Calculated properties

According to r2SCAN meta-GGA, HfSnO3 (Pnma) has an enthalpy of formation of -2.65 eV atom⁻¹.
At the HSEsol level, Cl2CsI4Nb (C2) shows a calculated minimum vertical gap between the valence and conduction bands of 1.34 eV and a mass density of 3.92 g/cc.
At the DFT (PBE) level, LN (R-3c) shows an enthalpy of formation of -2.52 eV atom⁻¹. In experiments on LiNbO3 (rhombohedral, R3c), the formation enthalpy is -1342 kJ/mol (powder, 298 K, oxide melt solution calorimetry with thermochemical cycle).
According to r2SCAN+U, chromous chloride (Pnnm) has a calculated electronic band gap of 1.90 eV.
According to r2SCAN meta-GGA, Sr2CrMn2As2O2 (I4/mmm) has a calculated minimum vertical gap between the valence and conduction bands of 0.76 eV.
According to r2SCAN+rVV10, Br6Cs2Th (P-3m1) has an average volume per atom of 37.6 Å^3/atom.
At the HSEsol level, AgNaSe2Sn (P2_1/m) shows an average volume per atom of 24.1 Å^3/atom.
At the r2SCAN+U level, Rb2VCl4 (I4/mmm) shows a mass density of 2.98 g/cc and an energy relative to competing phases of 8 meV/atom.
According to r2SCANh, NaAlS2 (I4/mcm) has a magnetic moment of 0.00 Bohr magnetons per atom.
According to HSE06 hybrid DFT, Cd3O4Sr (Pm-3m) has an enthalpy of formation of -1.43 eV atom⁻¹.
At the r2SCAN meta-GGA level, EuPdAg4 (R3m) shows a bulk modulus B_0 of 87 GPa.
At the r2SCAN meta-GGA level, AuC2N2Rb (R-3m) shows a mass density of 3.49 g/cc, an energy relative to competing phases of 126 meV/atom and a cohesive energy per atom of 4.95 eV atom⁻¹.